compound; symmetry; system; functional; K0 [GPa]; experiment
Fe₂SiO₅; No. 141; -; DFT-r2SCAN; 193; -
ordered Ba₀.₅Ca₀.₅B₂C₂; No. 125; -; DFT-r2SCAN; 134; -
FeVO3; C2/m; -; DFT-r2SCAN; 185; -
Hf₄VC₃P₂; No. 164; -; DFT-r2SCAN; 193; -
CsH; Pm-3m; -; r²SCAN+rVV10; 16; bulk modulus = 14.2 GPa (8-coordinate, high-pressure phase)
Co₆Ni₄Pd₃Cu₁₁; No. 139; -; DFT-r2SCAN; 187; -
tetragonal TlInTe₂; No. 140; -; r²SCAN+rVV10; 27; bulk modulus = 19.4 GPa (tetragonal TlSe-type (B37), powder, high-pressure synchrotron XRD)
Ti₃W₅Co₂; No. 123; -; DFT-r2SCAN; 214; -
Y2PtZrO6; C2/m; -; DFT-r2SCAN; 180; -
V₃S₄; No. 58; -; DFT-r2SCAN; 76; -
CeThO₄; No. 123; -; DFT-r2SCAN; 194; -
BaOsO₃; No. 221; -; DFT-r2SCAN; 196; -
Zn₉Fe₃N₈; No. 2; -; DFT-r2SCAN; 148; -
Pd₃H₂; No. 167; -; DFT-r2SCAN; 134; -
Fe₂Co₄NiBe; No. 123; -; DFT-r2SCAN; 194; -
epsilon-TaN; No. 189; -; DFT-r2SCAN; 327; bulk modulus = 288 GPa (powder, synchrotron X-ray diffraction in a diamond anvil cell)
Nb12B2N5; Cm; no spin; DFT-r2SCAN; 263; -
Mn₂(NH₃)(NH₂)N; No. 2; -; r²SCAN+rVV10; 43; -
W₃Be₄B₄; No. 71; -; DFT-r2SCAN; 268; -
Ti₅Fe₂GeC₅; No. 123; -; DFT-PBEsol; 232; -
Mn₅CoGe₂; No. 38; -; DFT-r2SCAN; 96; -
YTiF₇; No. 59; -; r²SCAN+rVV10; 53; -
Mg₃Ti₃O₈; No. 15; -; r²SCAN+U; 161; -
B3NO6; P1; -; DFT-r2SCAN; 6; -